Within r2SCAN, Pb<sub>2</sub>SnF<sub>6</sub> in Fmm2, orthorhombic is found to have a cell volume per atom of 17.4 Å³/atom.
Within r2SCAN, ScGa<sub>2</sub> in P6/mmm, hexagonal is found to have a cell volume per atom of 17.5 Å³/atom. In experiments on ScGa2 (Imma), the volume is 18.06 Å³/atom (diffraction).
Within r2SCAN+rVV10, Eu4PBr5 in C2/m is found to have an enthalpy of formation of -2.10 eV/atom.
RbMn2SbS in I4mm was studied in r2SCAN+rVV10, where its maximum altermagnetic spin splitting equals 0.65 eV, its mean altermagnetic spin-splitting energy ⟨ΔE⟩ equals 0.293 eV and its altermagnetic (AM) stabilisation energy ΔE = min(E<sub>non</sub>-AM) − min(E<sub>AM</sub>) equals 1.9 meV per magnetic atom.
Within r2SCAN, LiCu<sub>2</sub>IO<sub>6</sub> in C2/m, monoclinic is found to have a net spin moment of 0.00 μB per atom.
Mn<sub>3</sub>F<sub>8</sub> in P2, monoclinic was studied in r2SCAN+U+rVV10, where its theoretical density equals 3.73 g/cm3 and its formation energy ΔE<sub>cp</sub> relative to the most competing phases equals 29 meV per atom.
Within DD-RSH-CAM with spin-orbit coupling, RbAgSe in P6<sub>3</sub>/mmc, hexagonal is found to have a computed bandgap of 1.58 eV.
LiCa<sub>2</sub>Os<sub>3</sub> in R-3m, rhombohedral was studied in r2SCAN, where its cell volume per atom equals 18.0 Å³/atom.
Within HSE06, ScZr<sub>2</sub>ICl<sub>6</sub> in P312, trigonal is found to have a computed smallest direct gap of 0.37 eV.
Within a test of r2SCAN's magnetic order (no splitting calculated), CoSb<sub>2</sub>O<sub>6</sub> in P4<sub>2</sub>/mnm, tetragonal is found to have an average altermagnetic spin splitting (HSE06) of 0.000 eV.
Mo<sub>2</sub>Si<sub>2</sub>N<sub>5</sub> in P6<sub>3</sub>/mmc, hexagonal was studied in r2SCAN, where its net spin moment equals 0.00 μB per atom.
Within r2SCAN+U, Sr<sub>2</sub>FeTaO<sub>6</sub> in P4/mbm, tetragonal is found to have a computed bandgap of 1.50 eV. Experimentally, Sr2FeTaO6 (alloy, Pnma) has a band gap of 2.08 eV (nanostructure, diffuse reflectance).
ZrTiBi in I4/mmm, tetragonal was studied in r2SCAN, where its cell volume per atom equals 21.8 Å³/atom.
YCo<sub>2</sub> in I4<sub>1</sub>/amd, tetragonal was studied in r2SCAN with spin-orbit coupling in second variation, where its orbital contribution μ<sub>L</sub> to the moment of the most magnetic atom in r²SCAN equals 0.064 μ_B.
MnCo<sub>2</sub>Ga<sub>2</sub> in P-3m1, trigonal was studied in r2SCAN, where its maximum on-site magnetic moment equals 3.45 μ_B, its magnetisation μ<sub>0M</sub> equals 0.00 T, its magnitude of the spin polarisation P at the Fermi energy equals 0.0 % and its ferromagnetic stabilization energy relative to the lowest competing magnetic order equals -36 meV per magnetic atom.
Nb<sub>3</sub>Al<sub>2</sub>N in P4<sub>1</sub>32, cubic was studied in r2SCAN, where its theoretical density equals 6.61 g/cm3, its formation energy ΔE<sub>cp</sub> relative to the most competing phases equals -38 meV per atom, its E<sub>coh</sub> per atom equals 6.01 eV/atom and its density of states at the Fermi level equals 0.33 per eV per atom. In experiments on it, the density is 6.61 g/cm³ (cubic, X-ray density from lattice parameter).